Calculated properties

According to vdW-DF3-opt2, hexagonal Fe2P (remark: in its own antiferromagnetic order) has a magnetization M of 0.0 μ_B/atom. When it is measured, the saturation moment per atom is 0.9567 μB (hexagonal Fe2P type, magnetisation).
According to GGA-PBE, hcp Re (space group P63/mmc, no. 194) has a lattice constant a of 2.775 angstrom and a c-axis lattice parameter of 4.484 angstrom. When it is measured, a = 2.76, c = 4.46 Å (hcp, 298 K).
According to r2SCAN0, the europium gallium selenide EuGa2Se4 (space group Fddd, no. 70) has a computed VBM–CBM gap of 3.3 eV.
According to vdW-DF2, K (space group Im-3m) has a volume per atom of 69 Å^3/atom. Experimentally, it has a volume of 72.23 Å³/atom (78 K, diffraction).
At the PBE0 level, I6Rb2Te (space group Fm-3m, no. 225) (on the r2SCAN+rVV10 structure) shows a computed VBM–CBM gap of 2.3 eV. Experiment gives I6Rb2Te (P4/mnc) an optical gap of 1.46 eV (300 K, diffuse reflectance).
At the r2SCAN+D4 level, the magnesium silicide Mg2Si (space group Fm-3m, no. 225) shows a lattice constant a of 6.318 angstrom. Experiment gives Mg2Si (Fm-3m) a = 6.35 Å (anti-fluorite, 298 K).
According to r²SCAN, NaBO2 (space group R-3c) has a lattice constant a of 11.832 angstrom and a c-axis lattice parameter of 6.339 angstrom. Experiment gives it a = 11.925, c = 6.439 Å (X-ray diffraction).
At the BLYP level, iodargyrite (AgI) shows an elastic modulus C33 of 33.6 GPa, an elastic modulus C44 of 5.3 GPa and an elastic modulus C66 of 5.8 GPa. In the lab, it shows a C33 of 35.4 GPa (β, single crystal, 298 K, constant electric field), a C44 of 3.7 GPa (wurtzite, 298 K) and a C66 of 3.99 GPa (wurtzite, 298 K).
At the GGA-PBE level, rock-salt CZr shows a volume per atom of 13 Å^3/atom. In the lab, it shows a volume of 12.98 Å³/atom (298 K, diffraction).
At the optB86b-vdW level, C15 NbCr2 (space group Fd-3m) shows a volume per atom of 14 Å^3/atom. Measurements on it find a volume of 14.13 Å³/atom (diffraction).
According to HSEsol, CoP3 (space group Im-3) has a volume per atom of 14 Å^3/atom. As measured, it has a volume of 14.33 Å³/atom (diffraction).
At the HSE06+D3 level, Cr3C2 (space group Pnma) shows a lattice constant a of 5.569 angstrom, a lattice parameter b of 2.755 angstrom and a c-axis lattice parameter of 11.565 angstrom. In experiments on Cr3C2 (Pnma), a = 5.533, b = 2.829, c = 11.472 Å (diffraction, on the paper's own axes).
At the vdW-DF-cx level, AlC3Nb4 MAX phase shows a ΔEf of -0.7 eV atom⁻¹.
At the LAK level, the zinc bromide ZnBr2 (space group I41/acd, no. 142) shows a ΔEf of -1.1 eV atom⁻¹. When it is measured, the formation enthalpy is -328.7 kJ/mol (298 K).
At the RPBE level, orthorhombic O3TiY (remark: the same as without the splitting, since it is a metal in RPBE) shows a highest zone-centre mode frequency (LO/TO splitting included) of 490 cm-1.
According to LDA, the potassium niobium sulfide K4Nb2S11 (space group Pca21, no. 29) has a volume per atom of 24 Å^3/atom. When it is measured, the volume is 25.87 Å³/atom (293 K, diffraction).
At the PBE0 level, B2 IrSc (space group Pm-3m, no. 221) shows a volume per atom of 16 Å^3/atom. In experiments on it, the volume is 16.48 Å³/atom (diffraction).
According to r2SCAN+rVV10 with independent particles and HSE06's gap, where absorption reaches 1 per μm, the cesium yttrium cadmium selenide CsYCdSe3 (space group Cmcm, no. 63) (on the r2SCAN+rVV10 structure) has a computed optical band gap of 3.22 eV. Experimentally, CsYCdSe3 (Cmcm) has an optical gap of 2.54 eV (for light along the 11.1 Å axis, at an unstated temperature, by optical absorption, on a single crystal).
At the GGA-PBE level, Ba2V4Te3O18 (space group C2/c) (remark: it relaxed far from the starting structure) shows a volume per atom of 16 Å^3/atom. In experiments on it, the volume is 15.09 Å³/atom (293 K, diffraction).
According to HSEsol, hexagonal Mn5Si3 (space group P63/mcm, no. 193) has a Mn spin moment of 3.54 μ_B. Experimentally, it has an ordered moment of 2.3 μB (for Mn, the largest of the sites' moments).
According to BEEF-vdW, LaO4P (space group P21/c, no. 14) has a lattice constant a of 6.569 angstrom, a lattice parameter b of 7.172 angstrom, a c-axis lattice parameter of 8.364 angstrom and a crystallographic angle β of 126.05 deg. As measured, LaO4P (P21/c) has a = 6.839, b = 7.075, c = 6.508 Å (monazite, P21/n setting, powder XRD, on the paper's own axes).
According to revPBE+D3, the cobalt antimonide CoSb3 (space group Im-3, no. 204) has an elastic modulus C33 of 210 GPa, an elastic modulus C44 of 53.7 GPa and an elastic modulus C66 of 53.7 GPa.
At the revTPSS level, C15 HfZn2 (space group Fd-3m, no. 227) shows a volume per atom of 16 Å^3/atom. When it is measured, the volume is 16.34 Å³/atom (diffraction).
At the LDA level, Al5Er3O12 garnet shows a compressional wave velocity vp of 7.30 km/s, a shear-wave speed of 4.16 km/s and a Debye temperature of 633 K. Experimentally, Al5Er3O12 (Ia-3d) has a Debye temperature of 630 K.